Calculated properties

Calculations on MgZnO2 [Pmc21] with PBEsol+D3(BJ) yield a one-third of the trace of the high-frequency dielectric tensor of 3.718 and a static refractive index n(0) averaged over directions of 1.928.
Calculations on HfGeSi2O8 [I-4m2] with PBE (remark: without LO-TO splitting) yield a top zone-centre optical mode of 1038 cm⁻¹.
Calculations on antiperovskite Na3OCl (-1% biaxial strain in the (111) plane) with PET-OMAD-S (machine-learned potential) yield a strain energy of 0.808 meV/atom and an average in-plane stress (tensile positive) of -0.704 GPa.
Calculations on ZnN2H4Se [P21] with r2SCAN yield a CBM effective mass of 0.48 mₑ.
With PBE, we obtain for WRuO4 [Cmmm] (-2% biaxial strain in the (010) plane) a D(E) averaged from about 0.2 eV below to about 0.2 eV above EF of 0.429 states/eV per atom, a strain energy of 18.25 meV/atom and an average in-plane stress (tensile positive) of -14.03 GPa.
With PBEsol, we obtain for zinc-blende GaP [F-43m] a cell volume per atom of 20.1 Å^3/atom. Measurements on it find a volume of 20.24 Å³/atom (diffraction).
Calculations on MoReTe4 [P-6m2] with LDA (remark: doubtful: it includes the strain energy of another functional's geometry) yield an E_f of -0.04 eV atom⁻¹.
With PBE+D3(BJ), we obtain for tetradymite-type Sb2SeTe2 (+1.6% biaxial strain in the (0001) plane) a strain energy of 3.593 meV/atom and an average in-plane stress (tensile positive) of 1.198 GPa.
With PBEsol, we obtain for CrW2CN2 [Amm2] (+1% uniaxial strain along [100]) a cell volume per atom of 9.5 Å^3/atom.
Calculations on CdGeSb2Te5 [P3m1] with rev-vdW-DF2 (remark: doubtful: the gap is so narrow that the bands may be crossed or inverted) yield a calculated band-gap energy of 0.12 eV.
Calculations on Hf5NbC4 [P-3m1] with PBEsol yield a crystal density of 11.81 g/cm³, an average nearest-neighbor distance of 2.213 Å, a lattice constant a of 3.231 Å, a c-axis length of 16.08 Å and an average nearest-neighbor distance at the 6-coordinate Nb site of 2.275 Å.
With r2SCAN, we obtain for a sheet of ScTeCl (+3% biaxial strain in its plane) (remark: doubtful) an IP of 5.30 eV.
With LDA, we obtain for Ga2PAs [F-43m] an E_f of -0.36 eV atom⁻¹.
Calculations on BaSr2Ti3O9 [P4/mmm] with HSE06 yield a calculated band-gap energy of 3.27 eV.
With HSE06, we obtain for cubic lithium bismuthide [Fm-3m] a calculated band-gap energy of 0.85 eV. When it is measured, the band gap is 0.7 eV (thermal gap).
Calculations on GeSi3 [R3m] with GFN1-xTB (tight binding) yield a cell volume per atom of 22.5 Å^3/atom.
Calculations on wurtzite zinc sulphide (+2.25% uniaxial strain along [0001]) with rev-vdW-DF2 (remark: without LO-TO splitting) yield a top zone-centre optical mode of 318 cm⁻¹. In the lab, unstrained ZnS (F-43m) shows a highest zone-centre phonon of 277 cm⁻¹ (Raman scattering at room temperature).
Calculations on Ti2NiSi6 [I4/mmm] with PET-OMat-S (machine-learned potential) yield an arithmetic mean of the Voigt and Reuss shear moduli of 84.32 GPa, a Young's modulus E in the Hill approximation of 207.3 GPa, a c11 of 204.7 GPa, a c12 of 75.33 GPa, a c13 of 89.59 GPa and a c33 of 237.1 GPa.
With PBE, we obtain for In3GaP4 [P-43m] a mh* (harmonic average over directions) of 0.128 mₑ.
Calculations on L12 HfRh3 (-3.6% biaxial strain in the (001) plane) with rev-vdW-DF2 yield a cell volume per atom of 14.7 Å^3/atom. When unstrained HfRh3 (Pm-3m) is measured, the volume is 14.96 Å³/atom (diffraction).
Calculations on GeSb2Se2Te2 [Imm2] with PBEsol yield a lattice constant a of 5.813 Å, a b-axis length of 5.884 Å, a c-axis length of 11.68 Å, a crystal density of 6.062 g/cm³ and an average nearest-neighbor distance of 2.720 Å.
With PBE, we obtain for HfWO5 [I4mm] (at 6 GPa) a lattice constant a of 5.298 Å, a c-axis length of 9.322 Å, a crystal density of 5.614 g/cm³ and an average nearest-neighbor distance of 1.856 Å.
Calculations on CdCoO3 [P4/mmm] with PBE+U yield a D(E) averaged from about 0.2 eV below to about 0.2 eV above EF of 0.429 states/eV per atom, a spin polarization near the Fermi level of -59.50 % and a maximum spin magnetic moment on a single atom of 1.981 μB.
Calculations on La2HfN2S2 [P-6m2] with PBE (remark: doubtful: the gap is so narrow that the bands may be inverted) yield a CBM effective mass of 0.19 mₑ.